LaSb (P63/mmc) by DFT-LDA -> volume 34 Å³ per atom [lab value: LaSb (Fm-3m): volume 34.35 Å³/atom (diffraction)]
Bi₂RuTiO₆ (R-3m, no. 166) by MACE-MPA-0+D3(BJ) (machine-learned potential) -> volume 13 Å³ per atom
ZrVSb (I4/mmm, no. 139) by HISS+SOC -> volume 19 Å³ per atom
Ga₅AsSb₄ (I-4, no. 82), biaxial ε∥ = -0.75%, (110) plane by MACE-MPA-0 (machine-learned potential) -> volume 28 Å³ per atom
SnGePb₄ (Cm, no. 8) by PET-OMAD-S (machine-learned potential) -> volume 37 Å³ per atom
InGe (F-43m) by PET-OMat-S (machine-learned potential) -> volume 31 Å³ per atom
LuSe₂ (Pmmn, no. 59), [100] axis strained uniaxially by +3% by PET-OMat-S (machine-learned potential) -> volume 22 Å³ per atom
BaMgAl₃ (I-4m2, no. 119) by SevenNet-0 (machine-learned potential) -> volume 26 Å³ per atom
A15 V3Pd (Pm-3n), +0.5% uniaxial strain along [111] by r2SCAN meta-GGA -> volume 14 Å³ per atom [lab value: unstrained V3Pd (Pm-3n): volume 13.96 Å³/atom (diffraction)]
La₂Ni₃ (Cmce, no. 64), [001] axis strained uniaxially by -1% by MACE-MPA-0 (machine-learned potential) -> volume 19 Å³ per atom [lab value: unstrained La2Ni3 (Cmce): volume 19.68 Å³/atom (diffraction)]
CrPt₅ (P4/mmm, no. 123), biaxial ε∥ = -1%, (001) plane by GGA-PBEsol -> volume 14 Å³ per atom
Na₃WO₄ (I-42m, no. 121) by r2SCAN meta-GGA -> volume 15 Å³ per atom
Cu₃AsSe₄ (P-43m, no. 215) by MACE-MPA-0 (machine-learned potential) -> volume 22 Å³ per atom
AlB₅N₃As₃ (Amm2, no. 38) by rev-vdW-DF2 -> volume 13 Å³ per atom
HfMoSn₂S₈ (C2/m, no. 12), biaxial ε∥ = +0.8%, (001) plane by PET-OMAD-S (machine-learned potential) -> volume 23 Å³ per atom
Cu₂SrGeS₄ (I-42m, no. 121) by r2SCAN meta-GGA -> volume 20 Å³ per atom [lab value: Cu2SrGeS4 (P32): volume 20.81 Å³/atom (diffraction)]